Calculated properties

At the vdW-DF-cx level, SrCa2WN4 (space group Pmn21) shows a volume per atom of 17.2 Å³/atom. Measurements on SrCa2WN4 (Pbca) find a volume of 16.82 Å³/atom (diffraction).
At the r2SCAN+D3(BJ) level, Hf2ZrNbS8 (space group P3m1) (under uniaxial strain of -0.8% in the [1-100] direction) shows a volume per atom of 21.5 Å³/atom.
At the PBEsol+DMFT level, CuF3 (space group C2/m) shows a largest lasting magnetic moment of any d shell in the paramagnetic regime of 1.799 μB and an instantaneous d-shell moment (maximum over sites) of 1.846 μB.
According to MS1, RuAgP (space group F-43m) has a density of states N(E) averaged over approximately EF ± 0.2 eV of 0.513 states/eV per atom and an average electron speed at the Fermi level of 5.843 10⁵ m/s.
At the r2SCAN+rVV10 level, GeAs4STe6 (space group P-3m1) (+0.5% biaxial strain in the (0001) plane) shows an out-of-plane strain normal to (0001) of -0.553 %.
At the AK13 level, Ga8Te5Se3 (space group Pm) (Pm order with 36% unlike pairs) shows a mh* (harmonic average over directions) of 0.515 mₑ.
According to GGA-PBEsol, RuCuCo2Al4 (space group I4/mmm) has a calculated band gap Eg of 0.00 eV.
At the HSE06 level, BaAu2P4 (space group Fddd) (at 6 gigapascals) shows a calculated Eg (direct) of 1.188 eV.
According to PBEsol+D3, Sb2STe2 (space group P2/m) (under uniaxial strain of +1% in the [010] direction) (remark: doubtful: the gap is so narrow that the bands may be crossed or inverted) has a calculated band gap Eg of 0.10 eV.
According to GGA-PBEsol, GaAl5P5N (space group P3m1) has a conduction-band effective mass of 0.26 mₑ.
According to DD-RSH-CAM, KSbI4 (space group C2/m) (+1.5% (100) biaxial strain, out-of-plane dimension fixed) has a calculated Eg (direct) of 2.763 eV.
According to GGA-PBEsol, Zr2FeIr2CoGa2 (space group P-4m2) has a volume per atom of 14.6 Å³/atom.
According to GGA-PBEsol, Sn4Si3Ge (space group P3m1) (+1.5% biaxial strain in the (0001) plane) has a volume per atom of 27.8 Å³/atom.
According to GGA-PBEsol, BaZnS2O8 (space group P-3) has a bulk modulus B of 42 GPa.
According to vdW-DF3-opt1, PrMo2Si2C (space group P4/mmm) (-1.5% isotropic strain within the (001) plane) has a volume per atom of 15.7 Å³/atom. Measurements on unstrained PrMo2Si2C (P4/mmm) find a volume of 16.01 Å³/atom (295 K, diffraction).
At the MACE-MPA-0+D3(BJ) (machine-learned potential) level, ordered InSe1.25S0.75 (space group Cm) (52% unlike-species pairs, Cm ordering) shows a heat of formation of -0.44 eV per atom.
According to GGA-PBEsol, VRuCoAl (space group P4mm) has a volume per atom of 12.4 Å³/atom.
At the HSE06 level, CsRbNiC2 (space group P-6m2) shows a volume per atom of 26.0 Å³/atom.
According to r²SCAN, Nb2PbC (space group P63/mmc) has a crystallographic density Dx of 10.09 g/cm³, an average nearest-neighbor distance of 2.420 angstrom, a unit-cell edge length a of 3.342 angstrom, a cell parameter along the c axis of 13.79 angstrom and a mean bond length between the Pb site and its 12 nearest neighbours of 3.203 angstrom.
According to PET-OMat-S+D3(BJ) (machine-learned potential), Cd3Mg3SSe5 (space group P3m1) has a bulk modulus B of 50 GPa.
According to r²SCAN, gamma-Ge3N4 (space group Fd-3m) (-2.4% isotropic strain within the (110) plane) has a strong-absorption onset (α = 10 μm⁻¹) of 4.578 eV, a power reflection coefficient at 589 nm of 18.54 %, a refractive index n (λ = 589 nm) of 2.513, an extinction coefficient κ (λ = 589 nm) of 0.000, a refractive index n (λ = 193 nm) of 3.117 and an extinction coefficient κ (λ = 193 nm) of 0.815. Experimentally, unstrained Ge3N4 (Fd-3m) has a refractive index of 2.4 (Brillouin scattering combined with laser ultrasonics).
At the PET-OMat-S (machine-learned potential) level, Rh3NiGa2 (space group P-3m1) shows a volume per atom of 13.5 Å³/atom.
According to HSE06, TaTi5Pt2 (space group P-4m2) (on the lattice of TaTi5Fe2) has a density of states N(E) averaged over approximately EF ± 0.2 eV of 0.703 states/eV per atom, a Voigt–Reuss–Hill shear modulus of 93.64 GPa, a Young's modulus (Voigt–Reuss–Hill average) of 249.1 GPa, a second-order elastic constant C11 of 438.1 GPa, a second-order elastic constant C12 of 226.5 GPa and a second-order elastic constant C13 of 162.3 GPa.
At the PET-OMAD-S (machine-learned potential) level, WCuAl (space group Imma) shows a heat of formation of -0.08 eV per atom.